Au3PS4 in Pmn21, on the lattice of Ag3PS4 / PBEsol / effective mass of electrons: 0.45 mₑ
niobium tungsten silicide (NbWSi2) in Pmmm, at 3 GPa / PBE / DOS near EF (about ±0.2 eV): 0.565 states/eV per atom / average vF: 6.384 10⁵ m/s
lithium bismuth iodide (LiBiI4) in Imma, +1% biaxial strain in the (001) plane / r²SCAN / longest Bi–neighbour distance in the first coordination sphere: 3.128 Å / out-of-plane strain ε⊥ for the (001) orientation: -0.971 %
MgAg4Cd2Sn intermetallic in R-3m / MACE-MPA-0 (machine-learned potential) (remark: without LO-TO splitting) / maximum zone-center phonon frequency (no LO-TO splitting): 186 cm-1
rhombohedral AsF6K, +3% uniaxial strain along [11-20] / PBE (remark: without LO-TO splitting) / maximum zone-center phonon frequency (no LO-TO splitting): 641 cm-1 [lab value: unstrained AsF6K (R-3): highest zone-centre phonon = 703 cm⁻¹ (powder, infrared absorption)]
NiCu2 intermetallic in I4/mmm, -0.8% biaxial strain in the (001) plane / PBE (remark: doubtful) / DOS near EF (about ±0.2 eV): 0.669 states/eV per atom
Sc2AlN3 in Cm / revPBE / effective mass of electrons: 0.59 mₑ
Cu2MnSn in Cmcm / r²SCAN / net magnetization: 0.99 μ_B/atom [lab value: Cu2MnSn (Fm-3m): saturation moment per atom = 1.02 μB (printed as average moment per Mn atom)]
Ca3AlN3 in P4/mmm / MACE-MPA-0 (machine-learned potential) (remark: without LO-TO splitting) / maximum zone-center phonon frequency (no LO-TO splitting): 879 cm-1
orthorhombic CaO3Ti, -1% uniaxial strain along [001] / WC / theoretical direct band gap: 2.416 eV [lab value: unstrained CaO3Ti (orthorhombic perovskite, Pnma): smallest direct gap = 3.5 eV (Gamma-Gamma, approximate)]
calcium tin selenide (CaSnSe2) in R-3m / PBE / effective mass of electrons: 0.20 mₑ
BiRuFe2O6 in R3 / PET-OMat-S (machine-learned potential) / cell volume per atom: 12.0 Å^3/atom
As2CdCoSi2 in R3m / r²SCAN (remark: doubtful: it includes the strain energy of another functional's geometry) / heat of formation: 0.19 eV per atom
BIn2Sb3 in P-3m1, +1% biaxial strain in the (11-20) plane / PBEsol (remark: doubtful) / strain energy Es: 1.469 meV/atom
sillimanite (Al2O5Si), +1.6% biaxial strain in the (100) plane, other dimensions held / r²SCAN / mean NN distance: 1.689 Å / minimum first-shell distance around Al: 1.718 Å / longest Al–neighbour distance in the first coordination sphere: 1.973 Å
CoNi3Sn4 intermetallic in R3 / RPBE / density of states at the Fermi level: 0.553 states/eV per atom
PSb3V5 in P63/mcm / PBE / largest single-site spin moment (m_max): 0.640 μB
L12 MnNi3 in Pm-3m / PBEsol / frequency of the lowest Γ-point optical mode (negative values denote imaginary frequencies): 221.1 cm-1
FeCo6Pt7 intermetallic in P4/mmm / MACE-MPA-0 (machine-learned potential) / heat of formation: -0.11 eV per atom
Mo5RuAl2 intermetallic in P-4m2, +0.8% biaxial strain in the (110) plane / PBEsol / cell volume per atom: 14.8 Å^3/atom
CSi in R3m, at 3 GPa / PBEsol / cell volume per atom: 10.3 Å^3/atom [lab value: CSi (P3m1) at ambient pressure: volume = 10.33 Å³/atom (diffraction)]
Co in Fm-3m, +1.5% uniaxial strain along [111] / r²SCAN / net magnetization: 1.89 μ_B/atom [lab value: unstrained Co (fcc, Fm-3m): saturation moment per atom = 1.75 μB (0 K)]
ScPb2NbO6 in Pmm2 / PBEsol / heat of formation: -2.38 eV per atom
Cs2ClBr in P4/mmm / HSE06 / theoretical energy gap: 6.11 eV
strontium magnesium titanium oxide (SrMgTi2O6) in I-42m / PBEsol (remark: doubtful) / effective mass of electrons: 1.48 mₑ
ordered Sn0.5Ge0.5 in F-43m / LAK / cell volume per atom: 30.7 Å^3/atom
Ba2TiNbO6 in Fm-3m / PBEsol / density: 6.466 g/cc / mean NN distance: 2.181 Å / lattice parameter a: 8.069 Å / average distance from the Nb site to its 6 nearest neighbors: 2.023 Å
ordered PbTi0.5Hf0.5O3 in Amm2 / r²SCANh / theoretical energy gap: 3.38 eV
ordered In0.25Ga0.75Te0.5Se0.5 in P3m1 / r²SCAN+D4 / harmonic average of the effective mass of holes over crystal directions: 0.209 mₑ
cubic CdF3Rb, on the lattice of KCdF3 / PBEsol / mean NN distance: 2.381 Å / average distance from the Rb site to its 12 nearest neighbors: 3.109 Å
C3Si2Ti in I-4m2, +2% biaxial strain in the (001) plane / GW (G0W0 from PBE) / theoretical energy gap: 1.33 eV
WP2 in Pa-3 / PBEsol / cell volume per atom: 16.9 Å^3/atom [lab value: WP2 (Cmc21): volume = 14.64 Å³/atom (diffraction)]